Simulation summary

PtS$_{2}$SeSnTe (space group C2/m), uniaxial [010] strain of +2.4%, laterally clamped; r2SCAN+D3(BJ) (remark: without LO-TO splitting); highest phonon wavenumber at q = 0 (without LO–TO splitting): 311 cm⁻¹
B$_{2}$Ga$_{4}$PSb$_{5}$ (space group P3m1); MACE-MPA-0 (machine-learned potential) (remark: without LO-TO splitting); highest phonon wavenumber at q = 0 (without LO–TO splitting): 498 cm⁻¹
AuAgF6 (space group P312); SevenNet-0 (machine-learned potential) (remark: without LO-TO splitting); highest phonon wavenumber at q = 0 (without LO–TO splitting): 470 cm⁻¹
AuLiPtTi (space group I-4m2), in the unit cell of TiPtAuCu; GGA-PBEsol (remark: without LO-TO splitting); highest phonon wavenumber at q = 0 (without LO–TO splitting): 456 cm⁻¹
BaCu3O4 (space group Cmmm), +1% biaxial strain in the (010) plane; GGA-PBEsol (remark: without LO-TO splitting); highest phonon wavenumber at q = 0 (without LO–TO splitting): 543 cm⁻¹
AuGaTe$_{2}$ (space group I-42d); PBEsol+SOC (remark: without LO-TO splitting); highest phonon wavenumber at q = 0 (without LO–TO splitting): 198 cm⁻¹
AgCl$_{4}$Li$_{3}$ (space group I-42m); PBEsol+D3 (remark: without LO-TO splitting); highest phonon wavenumber at q = 0 (without LO–TO splitting): 411 cm⁻¹
2H-CuO$_{2}$Y, external pressure of 2.5 GPa; r²SCAN (remark: without LO-TO splitting); highest phonon wavenumber at q = 0 (without LO–TO splitting): 754 cm⁻¹
CdBe3S4 (space group R3m), at 0.5 GPa; r²SCAN (remark: without LO-TO splitting); highest phonon wavenumber at q = 0 (without LO–TO splitting): 650 cm⁻¹
TiIn (space group P4/mmm), on the lattice of MnIn; r²SCAN (remark: without LO-TO splitting); highest phonon wavenumber at q = 0 (without LO–TO splitting): 254 cm⁻¹
orthorhombic ZnSiN2 (space group Pna21), +5.4% shear strain between [001] and [100]; r²SCAN (remark: without LO-TO splitting); highest phonon wavenumber at q = 0 (without LO–TO splitting): 949 cm⁻¹
C40 chromium disilicide, (0001) plane strained biaxially by -3%, remaining dimensions unchanged; HSE (remark: without LO-TO splitting); highest phonon wavenumber at q = 0 (without LO–TO splitting): 551 cm⁻¹; vs expt.: unstrained CrSi2 (P6422): highest zone-centre phonon = 456 cm⁻¹ (single crystal, 295 K, circularly polarised Raman)
ordered HfSSe$_{0.5}$Te$_{0.5}$ (space group P3m1); r2SCAN+rVV10 (remark: without LO-TO splitting); highest phonon wavenumber at q = 0 (without LO–TO splitting): 311 cm⁻¹
ordered W$_{0.5}$Mo$_{0.5}$Si$_{1.75}$Ge$_{0.25}$ (space group I4mm), external pressure of 1.5 GPa; r²SCAN (remark: without LO-TO splitting); highest phonon wavenumber at q = 0 (without LO–TO splitting): 441 cm⁻¹
LaScTa2O8 (space group C2), -1% biaxial strain in the (100) plane; r²SCAN (remark: without LO-TO splitting); highest phonon wavenumber at q = 0 (without LO–TO splitting): 812 cm⁻¹
NiAs-type aluminium arsenide (space group P6$_{3}$/mmc), under uniaxial strain of +1% in the [0001] direction; PET-OMat-S (machine-learned potential) (remark: without LO-TO splitting); highest phonon wavenumber at q = 0 (without LO–TO splitting): 313 cm⁻¹; vs expt.: unstrained AlAs (zinc blende, F-43m): highest zone-centre phonon = 363 cm⁻¹ (Raman)